Calculations on a neutral Al-on-Ba antisite defect (Al_{Ba}) in hexagonal AlBaBO3F2 [P63/m, No. 176] (48-atom simulation cell) with hybrid DFT (HSE06) yield a computed widest gap near the Fermi level of 3.241 eV, a computed gap between filled and empty levels of 2.787 eV, a net spin moment of the cell of 1 μB and a largest spin moment on one atom of 0.160 μB. In experiments on undoped AlBaBO3F2 (P-62c), the optical gap is 7.52 eV (UV absorption edge).